Calculated properties

We ran SevenNet-l3i5+D3(BJ) (machine-learned potential) on rhombohedral Sb2Se3 and found that its elastic stiffness constant C44 is 31.30 GPa.
When half-Heusler BiNiY ((001) biaxial strain, ε = +3%) is calculated with PET-OMAD-S (machine-learned potential), the atomic volume is 22.8 Å3/atom.
We ran MACE-MPA-0 (machine-learned potential) on hexagonal N6Nb5 (space group P6_3/mcm) ((0001) biaxial strain, ε = -3%) and found that its E_strain is 38.33 meV per atom and its direction-averaged in-plane stress σip (positive for tension) is -18.92 GPa.
We ran r²SCAN on W5Ge3 (space group P63/mcm) (on the lattice of Ta5Ge3) and found that its electronic density of states near the Fermi level (within about 0.4 eV) is 0.731 states/eV per atom.
When trigonal ordered Cd0.5Hg0.5Se (space group P3m1) (-0.75% uniaxial strain parallel to [1-100]) is calculated with GGA-PBE, the average lateral strain is 0.267 %.
When monoclinic HfO2 is calculated with rVV10, the calculated minimum direct energy gap is 4.224 eV. In the lab, it shows a smallest direct gap of 5.61 eV (monoclinic, powder, 300 K, diffuse reflectance).
We ran r²SCAN on an isolated sheet of ordered W0.25Mo0.75S2 (uniaxial strain εxx = +3%, x ∥ shortest lattice vector) and found that its electron affinity (EA) is 4.50 eV.
When hexagonal AgLaO2 (space group P-6m2) ((0001)-plane biaxial strain: -4.5%, cell clamped out of plane) is calculated with GGA-PBEsol, the D(EF) is 0.045 states/eV per atom, the E_strain is 58.81 meV per atom and the direction-averaged in-plane stress σip (positive for tension) is -13.59 GPa.
When hexagonal TeZn (space group P6_3mc) ((0001)-plane biaxial strain: +2%, cell clamped out of plane) is calculated with HSE06@PBE, the calculated energy band gap is 1.93 eV. Experiment gives unstrained TeZn (cubic, F-43m) a band gap of 2.2 eV (298 K).
We ran GGA-PBE on monoclinic CdO3Si (space group C2/m) ((100)-plane biaxial strain: -4.5%, cell clamped out of plane) and found that its direction-averaged in-plane stress σip (positive for tension) is -17.55 GPa.
We ran r²SCAN on orthorhombic BaO6PbZr2 (space group Pmm2) (-1.5% uniaxial strain parallel to [001]) (remark: doubtful) and found that its mh* (harmonic average over directions) is 1.642 mₑ.
We ran GFN1-xTB (tight binding) on monoclinic ordered WS0.25Se1.75 (space group Pm) and found that its mh* (harmonic average over directions) is 0.792 mₑ.
When GaAlP2 (space group Pmn21) (+1.5% biaxial strain in the (001) plane) is calculated with GGA-PBEsol, the atomic volume is 20.6 Å3/atom.
When diamond (C) (-1% uniaxial strain parallel to [110]) is calculated with Tersoff (force field), the E_strain is 2.184 meV per atom and the applied uniaxial stress (σ > 0 for tension) is -12.43 GPa.
When GeSnCSe (space group R3m) (at 2 GPa) is calculated with r²SCAN, the electronic density of states near the Fermi level (within about 0.2 eV) is 0.365 states/eV per atom and the average Fermi velocity is 7.843 10⁵ m/s.
We ran DFT-LDA on tetragonal GeMnO2 (space group P4mm) and found that its electronic density of states near the Fermi level (within about 0.2 eV) is 0.342 states/eV per atom, its average Fermi velocity is 3.491 10⁵ m/s, its spin polarization P close to the Fermi level is -11.15 % and its maximum local spin moment is 3.466 Bohr magnetons.
When orthorhombic NbO8Ti2W (space group Immm) (+1.5% uniaxial strain parallel to [100]) is calculated with GGA-PBEsol, the electronic density of states near the Fermi level (within about 0.4 eV) is 0.542 states/eV per atom, the E_strain is 1.933 meV per atom and the applied uniaxial stress (σ > 0 for tension) is 4.035 GPa.
We ran PET-OMAD-S (machine-learned potential) on hexagonal MgTl3 (space group P6_3/mmc) (-1.5% uniaxial strain parallel to [11-20]) and found that its atomic volume is 26.4 Å3/atom.
When monoclinic LaLuS8Ta2 (space group Cm) is calculated with PET-OMat-S (machine-learned potential), the E_form is -1.27 eV/atom.
We ran GGA-PBE on post-perovskite CaIrO3 and found that its atomic volume is 11.7 Å3/atom. Measurements on it find a volume of 11.34 Å³/atom (diffraction).
When rhombohedral HfO6Sc2Sr (space group R32) is calculated with MACE-MPA-0 (machine-learned potential), the atomic volume is 12.9 Å3/atom.
We ran GFN1-xTB (tight binding) on Ag (space group Fm-3m) and found that its G_Hill is 21.69 GPa, its polycrystalline Young's modulus (Hill) is 61.16 GPa, its elastic stiffness constant C11 is 131.3 GPa, its elastic stiffness constant C12 is 104.0 GPa, its elastic stiffness constant C44 is 29.62 GPa and its ν_VRH is 0.410. In the lab, Ag (Fm-3m) shows a shear modulus of 30.3 GPa (293 K, isotropic aggregate), a Young's modulus of 76 GPa (fcc, annealed), a C11 of 120 GPa (fcc, single crystal, 298 K), a C12 of 93.4 GPa (single crystal, 293 K), a C44 of 46 GPa (single crystal, 300 K) and a Poisson's ratio of 0.367 (fcc).
We ran DFT-LDA on trigonal Al4SSe2Te (space group P3m1) (at the lattice parameters of Ga4TeSe2S) and found that its calculated minimum direct energy gap is 1.101 eV.
We ran AM05 on rhombohedral BiFeO3 (space group R3c) (non-spin-polarized) and found that its electronic density of states near the Fermi level (within about 0.2 eV) is 1.049 states/eV per atom.
We ran GGA-PBEsol on rhombohedral O8Si3Ti (space group R3m) (-4.5% axial strain along [1-100] at fixed cross-section) and found that its average nearest-neighbor distance is 1.633 Å, its smallest first-neighbour distance of titanium is 1.779 Å and its longest center-to-vertex distance in the Ti coordination polyhedron is 1.829 Å.
We ran GGA-PBEsol on tetragonal ordered K0.5Li0.5Au (space group P4/mmm) (2 GPa) and found that its electronic density of states near the Fermi level (within about 0.2 eV) is 0.236 states/eV per atom.
We ran GGA-PBEsol on orthorhombic Cd2MgS3 (space group Pmn2_1) and found that its atomic volume is 24.0 Å3/atom.
When monoclinic N5Sc3Y2 (space group C2/m) ((100)-plane biaxial strain: +3%, cell clamped out of plane) is calculated with GGA-PBEsol, the E_strain is 29.97 meV per atom and the direction-averaged in-plane stress σip (positive for tension) is 12.21 GPa.
When orthorhombic CdPb3Sn2Te6 (space group Amm2) ((100) biaxial strain, ε = -2%) is calculated with GGA-PBE, the atomic volume is 32.2 Å3/atom.
We ran DFT-LDA on orthorhombic CaCuO2 (space group Cmcm) and found that its electronic density of states near the Fermi level (within about 0.2 eV) is 0.168 states/eV per atom.
When beta-InSe is calculated with DFT-LDA, the atomic volume is 27.8 Å3/atom.
We ran GGA-PBE on tetragonal SeTl (space group I4/mcm) and found that its atomic volume is 30.7 Å3/atom. As measured, it has a volume of 28.02 Å³/atom (diffraction).